First-principles data

When Hf3NbTi2N6 (C2/m) is calculated with LDA, the D(E) averaged from about 0.4 eV below to about 0.4 eV above E<sub>F</sub> is 0.420 states/eV per atom. When Hg<sub>5</sub>S<sub>3</sub>Te<sub>2</sub> (R3m) is calculated with PET-OMat-S (machine-learned potential), the min. optical phonon freq. at Γ (imag. as negative) is 15.17 cm-1. When HfTi<sub>3</sub>O<sub>8</sub> (Cmmm) ((010) in-plane biaxial strain of +1.5%, no out-of-plane cell relaxation) is calculated with GFN1-xTB (tight binding) (remark: doubtful), the effective mass of electrons is 1.49 m0. When Pd2NCl (P42) is calculated with PBE, the calculated density is 5.486 g/cc, the ⟨d<sub>NN</sub>⟩ is 1.991 Å, the length of lattice vector a is 7.235 Å, the unit-cell parameter c is 6.068 Å and the ⟨d<sub>NN</sub>⟩ (Cl site, 2-fold coordination) is 2.437 Å. When a nanosheet of Bi<sub>2</sub>Ga<sub>2</sub>As<sub>3</sub>Br<sub>3</sub> (lattice fixed to that of Bi<sub>2</sub>In<sub>2</sub>As<sub>3</sub>Br<sub>3</sub>) is calculated with HSE06@PBE, the calculated minimum direct band gap is 1.248 eV. We ran LDA on Cr<sub>2</sub>SeTe (P4mm) and found that its D(E) averaged from about 0.2 eV below to about 0.2 eV above E<sub>F</sub> is 0.932 states/eV per atom, its mean Fermi velocity ⟨v<sub>F</sub>⟩ is 2.060 10⁵ m/s, its spin polarization near E<sub>F</sub> is 41.03 % and its highest spin moment of any atom is 0.292 μB. When CuPt-ordered Ga<sub>2</sub>PAs is calculated with MACE-MPA-0+D3(BJ) (machine-learned potential), the min. optical phonon freq. at Γ (imag. as negative) is 72.37 cm-1. We ran LDA on a nanosheet of MoS<sub>2</sub> and found that its work function Φ is 5.90 eV. We ran PET-OMat-S (machine-learned potential) on K2Te (Fm-3m) and found that its modulus of rigidity (Hill average) is 6.83 GPa, its Young's modulus (Voigt–Reuss–Hill average) is 17.41 GPa, its C<sub>11</sub> is 22.78 GPa, its C<sub>12</sub> is 7.95 GPa, its C<sub>44</sub> is 6.46 GPa and its Voigt-Reuss-Hill Poisson ratio ν<sub>VRH</sub> is 0.275. When Pb<sub>4</sub>Nb<sub>2</sub>O<sub>9</sub> (P-3m1) is calculated with SCAN, the calculated bandgap is 2.59 eV. We ran PBE on LiAuB<sub>2</sub>Si<sub>2</sub> (P-3m1) and found that its calculated bandgap is 0.00 eV. We ran PBE on MgZnO2 (Cm) (+4.5% uniaxial strain along [001]) and found that its directionally averaged hole effective mass (harmonic mean) is 0.885 m0, its E(ε) − E(0) is 9.000 meV/atom and its applied uniaxial stress (σ > 0 for tension) is 5.413 GPa. In experiments on CsCu2I3 (Cmcm), the volume is 35.30 Å³/atom (diffraction). When CsCu<sub>2</sub>I<sub>3</sub> (Cmcm) is calculated with PET-OMAD-S (machine-learned potential), the average volume per atom is 33.5 Å³ per atom. When Ge<sub>2</sub>Sc<sub>2</sub>S<sub>2</sub>Te<sub>3</sub> (Cm) (P = 6 GPa) is calculated with r2SCAN, the length of lattice vector a is 12.36 Å, the b is 5.543 Å, the unit-cell parameter c is 8.711 Å, the calculated density is 5.331 g/cc, the ⟨d<sub>NN</sub>⟩ is 2.620 Å and the shortest Sc–X distance (X in the first shell) is 2.540 Å. We ran PET-MAD-S 1.6 (machine-learned potential) on HfZr<sub>3</sub>S<sub>8</sub> (P-4m2) (P = 3 GPa) and found that its average volume per atom is 20.3 Å³ per atom. We ran PBE on LuTaO4 (Pc) (remark: doubtful) and found that its effective mass of electrons is 1.75 m0. When Ba<sub>3</sub>ZnP<sub>2</sub>S (P4/mmm) is calculated with MACE-MPA-0 (machine-learned potential), the average volume per atom is 33.8 Å³ per atom. When CaSnO<sub>2</sub> (P4mm) (lattice fixed to that of PbSnO<sub>2</sub>) is calculated with PBE+D3(BJ) (remark: without LO-TO splitting), the highest phonon wavenumber at q = 0 (without LO–TO splitting) is 474 cm-1. We ran PBEsol on CuMnSeTe (R3m) (remark: not the ground state) and found that its average volume per atom is 18.9 Å³ per atom. We ran PBE+D3(BJ) on SnTaS<sub>2</sub>Se<sub>2</sub> (P3m1) and found that its calculated density is 6.734 g/cc, its ⟨d<sub>NN</sub>⟩ is 2.584 Å, its length of lattice vector a is 3.499 Å, its unit-cell parameter c is 12.14 Å and its ⟨d<sub>NN</sub>⟩ (Ta site, 6-fold coordination) is 2.563 Å. When GaBAs<sub>2</sub> (R3m) (+1.5% isotropic strain within the (0001) plane) is calculated with PBEsol, the lattice strain perpendicular to the (0001) planes is -0.575 %. When MnFe<sub>6</sub>Ni (P4/mmm) is calculated with MACE-MPA-0 (machine-learned potential), the modulus of rigidity (Hill average) is 73.23 GPa, the Young's modulus (Voigt–Reuss–Hill average) is 190.7 GPa, the C<sub>11</sub> is 294.6 GPa, the C<sub>12</sub> is 51.78 GPa, the C<sub>13</sub> is 140.3 GPa and the C<sub>33</sub> is 190.8 GPa. We ran MACE-MPA-0 (machine-learned potential) on rock-salt InSe (Fm-3m) and found that its modulus of rigidity (Hill average) is 16.20 GPa, its Young's modulus (Voigt–Reuss–Hill average) is 42.03 GPa, its C<sub>11</sub> is 69.11 GPa, its C<sub>12</sub> is 17.19 GPa and its C<sub>44</sub> is 11.70 GPa. When chalcopyrite CuAlTe<sub>2</sub> is calculated with PBEsol, the modulus of rigidity (Hill average) is 25.63 GPa, the Young's modulus (Voigt–Reuss–Hill average) is 67.01 GPa, the C<sub>11</sub> is 80.15 GPa, the C<sub>12</sub> is 46.38 GPa and the C<sub>13</sub> is 47.12 GPa. When Au<sub>4</sub>PbSnP<sub>4</sub> (Amm2) (P = 2 GPa) is calculated with PET-MAD-S 1.6 (machine-learned potential), the average volume per atom is 20.4 Å³ per atom. We ran PBE+D3 on GeSi5N8 (Pm) (-3% uniaxial strain along [010]) and found that its calculated bandgap is 3.83 eV. We ran PBEsol on Pt<sub>2</sub>Pd<sub>2</sub>GeSi (Cm) (uniaxial strain ∥ [010]: +1.2%) and found that its D(E) averaged from about 0.4 eV below to about 0.4 eV above E<sub>F</sub> is 0.335 states/eV per atom, its E(ε) − E(0) is 0.856 meV/atom and its applied uniaxial stress (σ > 0 for tension) is 1.230 GPa. When Hg<sub>6</sub>S<sub>3</sub>Se<sub>2</sub>Te (P3m1) is calculated with Stillinger-Weber (force field), the C<sub>44</sub> is 17.96 GPa. We ran LDA on MgZnSe2 (P63mc) (+3.6% biaxial strain in the (0001) plane) and found that its mean in-plane stress σ<sub>∥</sub> (positive = tensile) is 3.375 GPa. We ran r2SCAN on Ba<sub>2</sub>La<sub>2</sub>Ni<sub>4</sub>O<sub>11</sub> (Cmmm) and found that its highest spin moment of any atom is 1.100 μB. When a nanosheet of GeSSe (+3% in-plane biaxial strain) is calculated with LDA, the min. optical phonon freq. at Γ (imag. as negative) is 134.2 cm-1. When antifluorite Li<sub>2</sub>S is calculated with PBE, the C<sub>44</sub> is 33.37 GPa, the Voigt-Reuss-Hill Poisson ratio ν<sub>VRH</sub> is 0.182, the polycrystalline longitudinal sound velocity is 7.200 km/s, the transverse acoustic velocity v<sub>T</sub> in polycrystalline form is 4.490 km/s and the θ<sub>D</sub> from elastic constants is 590.5 K.